| Formula | Space group | Case | Method | Remark | Calculated band-gap energy [eV] | observed |
|---|---|---|---|---|---|---|
| Cd3Se2S | Imm2 | (100) surface, 4.3 Å film | DFT (r2SCAN) | - | 2.33 | - |
| rhombohedral SSb₂SeTe | R3m | - | DFT-PBE | - | 0.54 | - |
| tetragonal CuNaSe | P4/nmm | - | DFT-PBEsol | doubtful: the gap is so narrow that the bands may be crossed or inverted | 0.02 | - |
| hexagonal CTa | P6₃mc | (112̄0) surface, slab thickness = 5.1 Å | DFT-PBEsol | - | 0.00 | - |
| rock-salt InN | - | (110) surface, slab thickness = 6.6 Å | PBE+D3 | - | 0.00 | InN (phase not stated): band gap 0.7 eV (298 K, low doping, approximate) |
| tetragonal H₂LiNa | P4/mmm | - | GW (G0W0@PBEsol) | - | 5.64 | - |
| NaZnF3 | Pnma | - | HSE06@PBE | - | 6.31 | - |
| rutile-type O₂Si | - | (100) surface, slab thickness = 8.5 Å | RPBE | - | 4.66 | bulk O2Si (P42/mnm): optical gap 8.75 eV (single crystal, 290 K, optical absorption threshold) |
| orthorhombic TaW | Cmmm | (010) surface, slab thickness = 11.5 Å | WC | - | 0.00 | - |
| orthorhombic Cd₂O₄Si | Pbam | - | DFT (r2SCAN) | - | 1.69 | - |
| trigonal O₂Sn | P3₁21 | (0001) surface, slab thickness = 6.3 Å | DFT-PBEsol | - | 1.38 | bulk O2Sn (phase not stated): band gap 3.6 eV (macroscopic bulk) |
| hexagonal C₂SiSn | P6₃mc | - | HSE06@PBE | - | 1.96 | - |
| monoclinic Li₄Mg | C2/m | (100) surface, slab thickness = 6.8 Å | DFT-PBE | - | 0.00 | - |
| cubic CdO₈Rh₄Zn | F4̄3m | - | HSE06@PBE | - | 2.36 | - |
| HfSnGeSi3N8 | Pm | - | HSE06@PBE | - | 3.12 | - |
| monoclinic C₆Nb₃Ta₂W | C2/m | (100) surface, slab thickness = 14.1 Å | DFT-PBE | - | 0.00 | - |
| BiSbBr6 | R3 | sheet, 1 layer | PBE+D3(BJ) | - | 2.57 | - |
| cubic In | Im3̄m | (001) surface, slab thickness = 9.3 Å | DFT (r2SCAN) | - | 0.00 | bulk In (phase not stated): band gap 0 eV (a metal, no gap) |
| cubic BaO₆SrTi₂ | Fm3̄m | - | DFT-PBEsol | - | 1.77 | Ba0.5Sr0.5TiO3 (alloy, Pm-3m): optical gap 3.05 eV (film, spin-coated at 5500 rpm on Si(100), annealed 850 C, reflectance Tauc plot) |
| W2MoSi6 | C222 | - | HSEsol | - | 0.28 | - |
| Nb3Al8 | C2/m | - | DFT-PBEsol | - | 0.00 | - |
| diamond cubic Si | - | (001) surface, H-capped slab of thickness 20.5 Å | HSE06@PBE | - | 1.46 | Si (Fd-3m): band gap 1.14 eV (undoped) |
| InGa2As3 | Imm2 | (100) surface, 8.1 Å film | PBE0@PBE | - | 2.32 | - |
| InGaSe2 | P3m1 | sheet, 3 layers | DFT (LDA) | - | 0.58 | - |